Compound	Space group	System	measured	Functional	Remark	Result
spinel MgRh2O4	Fd-3m	-3% uniaxial strain along [001]	-	GGA-PBEsol	-	energy relative to the unstrained cell 3.095 meV/atom; uniaxial stress, positive in tension -2.675 GPa
GaN5O14	I-4, #82	at 1.5 GPa	GaN5O14 (C2) at ambient pressure: volume 12.78 Å³/atom (173 K, diffraction)	rev-vdW-DF2	-	volume 11.5 Å³ per atom
Hf2GeO6	I4/mmm, #139	at 8 GPa	-	GGA-PBEsol	-	volume 10.0 Å³ per atom
Zr3Si3N8	P-6, #174	-	-	PET-OMAD-S+D3(BJ) (machine-learned potential)	-	lowest optical phonon at the zone centre (negative if imaginary) -257.4 cm⁻¹
CoFeNi2	Pmm2, #25	-	-	MEAM (force field)	-	volume 11.3 Å³ per atom
In2GaAs2Sb	P3m1	on the lattice of In2GaP2Sb	-	GGA-PBE	-	density of states within about 0.2 eV of the Fermi level 0.078 states/eV per atom
Al3GaIn2N6	P31m, #157	P31m order with 33% unlike pairs	-	PET-MAD-S 1.6+D3(BJ) (machine-learned potential)	-	volume 12.1 Å³ per atom
W2Hf2N5	C2/m, #12	-	-	LDA	-	shortest distance from N to its first shell of neighbours 2.001 Å; longest distance from N to its first shell of neighbours 2.221 Å
GeSi15	Amm2, #38	+1.5% biaxial strain in the (010) plane, other dimensions held	-	optB88-vdW	-	hole mass (harmonic mean over directions) 0.221 m_e
MnMgSSe	Pmm2, #25	-	-	PET-OMat-S (machine-learned potential)	not the ground state	shear modulus (Hill average) 15.98 GPa; Young's modulus (Hill average) 43.40 GPa
SnCdMg3SiO8	R3m, #160	-	-	GGA-PBEsol	-	electron effective mass 0.29 electron masses
SnZnO2	P4mm, #99	at 2 GPa	-	r2SCAN+rVV10	-	volume 15.5 Å³ per atom
cubic AlLaO3	Pm-3m, #221	+1.5% biaxial strain in the (001) plane, other dimensions held	-	GGA-PBEsol	-	energy relative to the unstrained cell 6.989 meV/atom; mean in-plane stress, positive in tension 6.786 GPa
quartz (SiO2)	P3_221, #154	+1% biaxial strain in the (0001) plane	unstrained SiO2 (quartz, P3121): refractive index 1.5418 (at 656.3 nm, 293 K), size of the birefringence 0.009 (amethyst quartz); unstrained SiO2 (α-quartz, P3121): electronic permittivity 2.4	GGA-PBE	-	lowest optical phonon at the zone centre (negative if imaginary) 107.4 cm⁻¹; mean electronic relative permittivity 2.396; long-wavelength refractive index (mean over directions) 1.548; birefringence (extraordinary less ordinary index) 0.005
Al3ZnPd12	P4/mmm, #123	on the lattice of Ni12ZnAl3	-	GGA-PBE	-	density of states within about 0.4 eV of the Fermi level 0.596 states/eV per atom
spinel In2CdO4	-	-	-	GGA-PBE	-	computed band gap 0.89 eV